{"compound": "orthorhombic MoPt", "space_group": "#51", "system": "(010)-plane biaxial strain: -2.4%, cell clamped out of plane", "method": "DFT (LDA)", "mean density of states in a window of roughly ±0.2 eV centred on E_F [states/eV per atom]": 0.747, "⟨v_F⟩ [10⁵ m/s]": 3.631}
{"compound": "SiS", "space_group": "Cmc21", "system": "+3% biaxial strain in the (010) plane, other dimensions held", "method": "rVV10", "mean density of states in a window of roughly ±0.2 eV centred on E_F [states/eV per atom]": 0.032, "strain-induced change in total energy [meV per atom]": 15.81, "average of the two in-plane principal stresses (tension taken as positive) [GPa]": 3.527}
{"compound": "cubic Rh₃Co", "space_group": "#221", "method": "r²SCAN+SOC", "mean density of states in a window of roughly ±0.2 eV centred on E_F [states/eV per atom]": 0.966, "largest single-site spin moment (m_max) [μ_B]": 2.254, "magnitude of the largest atomic orbital magnetic moment [μ_B]": 0.086}
{"compound": "tetragonal ScHfZn₄", "space_group": "#123", "method": "LDA+SOC", "mean density of states in a window of roughly ±0.2 eV centred on E_F [states/eV per atom]": 0.697}
{"compound": "Sc2TiGaC", "space_group": "P4/mmm", "method": "SCAN", "mean density of states in a window of roughly ±0.2 eV centred on E_F [states/eV per atom]": 0.453}
{"compound": "face-centered tetragonal In", "system": "+0.8% strain applied along the [110] axis", "method": "DFT (r2SCAN)", "mean density of states in a window of roughly ±0.2 eV centred on E_F [states/eV per atom]": 0.406, "⟨v_F⟩ [10⁵ m/s]": 16.49, "unscreened plasma energy averaged over polarisation directions [eV]": 10.58, "ρ × λ (directional average) [10⁻¹⁶ Ω m²]": 7.501, "strain-induced change in total energy [meV per atom]": 0.331, "uniaxial tensile stress (negative in compression) [GPa]": 0.403, "expt.": "unstrained In (I4/mmm): plasma energy = 10.9 eV (unrestricted Drude plus two-Lorentz fit)"}
{"compound": "tetragonal Ti₂ZnSn", "space_group": "#139", "method": "LAK", "mean density of states in a window of roughly ±0.2 eV centred on E_F [states/eV per atom]": 0.685, "⟨v_F⟩ [10⁵ m/s]": 3.745}
{"compound": "orthorhombic PtTe₅", "space_group": "#65", "system": "at 4.5 GPa", "method": "rVV10", "mean density of states in a window of roughly ±0.2 eV centred on E_F [states/eV per atom]": 0.383}